FeAuF5 (C2/c) / r2SCAN+rVV10 / ΔEf: -1.88 eV atom⁻¹
La3SbSe4Sr (P4/nmm) / r²SCAN / net magnetization: 0.00 μB/atom
CuNbO4 (copper niobium oxide) (C2/m) / r²SCAN / ΔEf: -1.89 eV atom⁻¹
Zn2GaMoO5 (zinc gallium molybdenum oxide) (R3m) / r2SCAN+U / site magnetic moment (max.): 1.80 μB / magnetisation μ0M: 0.00 T / E(lowest non-FM order) − E(FM): -31 meV per magnetic atom
Cu4O3 (copper oxide) (I-43d) / r²SCAN / average volume per atom: 12.6 Å³/atom; vs observed: Cu4O3 (I41/amd): volume = 12.09 Å³/atom (diffraction)
V2RuSi6 (vanadium ruthenium silicide) (Fddd) / r²SCAN / average volume per atom: 12.5 Å³/atom
BCuS2(010) slab (Pna21) / r²SCAN / ionization potential: 5.54 eV
Ba2Ti5O9 (barium titanium oxide) (P4/mmm) / GGA-PBEsol (remark: the magnetic order is undecided) / net magnetization: 0.03 μB/atom